{"formula": "VTiZrN3", "sg": "#156", "case": "-0.8% [1-100] uniaxial strain", "xc": "PET-OMAD-S (machine-learned potential)", "volume [A^3/atom]": 9.8}
{"formula": "Ga3As2Sb", "sg": "#156", "case": "biaxially strained by +2% in the (0001) plane", "xc": "PET-MAD-S 1.6 (machine-learned potential)", "volume [A^3/atom]": 25.6}
{"formula": "ScInN2", "sg": "Amm2", "xc": "PBE", "volume [A^3/atom]": 12.3}
{"formula": "WS2", "sg": "#194", "case": "biaxially strained by -3% in the (0001) plane", "xc": "GFN1-xTB (tight binding)", "volume [A^3/atom]": 16.2, "experiment": "unstrained WS2 (P63/mmc): volume = 17.68 Å³/atom (diffraction)"}
{"formula": "BN", "sg": "#216", "xc": "LDA", "volume [A^3/atom]": 5.7, "experiment": "volume = 5.91 Å³/atom (diffraction)"}
{"formula": "TaLuO4", "sg": "#115", "case": "under 4.5 GPa", "xc": "SevenNet-0 (machine-learned potential)", "volume [A^3/atom]": 10.9, "experiment": "TaLuO4 (P2/c) at ambient pressure: volume = 11.92 Å³/atom (diffraction)"}
{"formula": "high quartz (SiO2)", "xc": "vdW-DF2", "volume [A^3/atom]": 14.4, "experiment": "volume = 13.23 Å³/atom (diffraction)"}
{"formula": "BAlN2", "sg": "R3m", "xc": "LAK", "volume [A^3/atom]": 8.3}
{"formula": "SrSnTi2Se6", "sg": "P4/mmm", "xc": "MACE-MPA-0 (machine-learned potential)", "volume [A^3/atom]": 24.7}
{"formula": "In2NP", "sg": "#164", "xc": "rev-vdW-DF2", "volume [A^3/atom]": 17.0}
{"formula": "Zr2CN", "sg": "#12", "case": "biaxially strained by +2.4% in the (001) plane", "xc": "PET-MAD-S 1.6 (machine-learned potential)", "volume [A^3/atom]": 13.1}
{"formula": "V2Ta Laves phase", "sg": "#227", "case": "+1.6% [111] uniaxial strain", "xc": "PET-OMat-S (machine-learned potential)", "volume [A^3/atom]": 15.2, "experiment": "unstrained V2Ta (Fd-3m): volume = 15.29 Å³/atom (diffraction)"}
{"formula": "spinel Al2ZnSe4", "xc": "PET-OMAD-S (machine-learned potential)", "volume [A^3/atom]": 21.0, "experiment": "Al2ZnSe4 (I-4): volume = 23.58 Å³/atom (diffraction)"}
{"formula": "TiHfSi2O8", "sg": "#71", "xc": "SevenNet-0 (machine-learned potential)", "volume [A^3/atom]": 9.8}
{"formula": "SnSi2Ge3", "sg": "#8", "xc": "LDA", "volume [A^3/atom]": 22.7}
{"formula": "tetragonal HfO2", "case": "-2% [001] uniaxial strain", "xc": "PBE", "volume [A^3/atom]": 11.0, "experiment": "unstrained HfO2 (P21/c): volume = 11.53 Å³/atom (diffraction)"}
{"formula": "chalcopyrite AlCuS2", "sg": "#122", "case": "+2% [001] uniaxial strain", "xc": "PET-OMat-S+D3(BJ) (machine-learned potential)", "volume [A^3/atom]": 18.1, "experiment": "unstrained AlCuS2 (I-42d): volume = 18.57 Å³/atom (diffraction)"}
{"formula": "ordered Ge0.25Si0.75", "sg": "#51", "xc": "r2SCAN", "volume [A^3/atom]": 20.7}
{"formula": "HgV2P4O14", "sg": "P-1", "case": "-2% biaxial strain in the (010) plane", "xc": "SevenNet-l3i5 (machine-learned potential)", "volume [A^3/atom]": 12.8, "experiment": "unstrained HgV2P4O14 (P-1): volume = 12.29 Å³/atom (diffraction)"}
{"formula": "TiO2", "sg": "#152", "case": "-0.5% [11-20] uniaxial strain", "xc": "GFN1-xTB (tight binding)", "volume [A^3/atom]": 17.0, "experiment": "unstrained TiO2 (P42/mnm): volume = 10.40 Å³/atom (diffraction)"}
{"formula": "4H-SiC", "sg": "#186", "case": "under 4 GPa", "xc": "GFN1-xTB (tight binding)", "volume [A^3/atom]": 11.1, "experiment": "SiC (R3m) at ambient pressure: volume = 10.33 Å³/atom (diffraction)"}
{"formula": "FeBiLaScO6", "sg": "#146", "case": "biaxially strained by +0.8% in the (0001) plane", "xc": "SevenNet-l3i5+D3(BJ) (machine-learned potential)", "volume [A^3/atom]": 13.0}
{"formula": "zinc-blende GaSb", "sg": "F-43m", "xc": "PBEsol", "volume [A^3/atom]": 28.6}
{"formula": "Mn3FeSi4", "sg": "R3", "xc": "PBE", "volume [A^3/atom]": 11.4}
{"formula": "ordered Hg0.5Zn0.5O", "sg": "#156", "xc": "PBEsol", "volume [A^3/atom]": 14.3}
{"formula": "ZnPb2SeTe2", "sg": "#156", "xc": "r2SCAN", "volume [A^3/atom]": 31.3}
{"formula": "Sn3Ge4Si3", "sg": "Cm", "case": "+1% biaxial strain in the (11-20) plane", "xc": "vdW-DF-C09", "volume [A^3/atom]": 26.2}
{"formula": "SnGe7Si4", "sg": "#8", "xc": "PET-MAD-S 1.6 (machine-learned potential)", "volume [A^3/atom]": 22.8}
{"formula": "Cd2HgSe3", "sg": "P3m1", "xc": "PET-OMAD-S (machine-learned potential)", "volume [A^3/atom]": 28.4}
{"formula": "Ni2PdGeSi2", "sg": "#99", "case": "under 4 GPa", "xc": "PBEsol", "volume [A^3/atom]": 12.4}
{"formula": "CoTa", "sg": "#187", "xc": "EAM (force field)", "volume [A^3/atom]": 13.9}
{"formula": "Al3Sc4N7", "sg": "#166", "case": "R-3m-ordered, unlike-pair fraction 29%", "xc": "PBEsol", "volume [A^3/atom]": 10.0}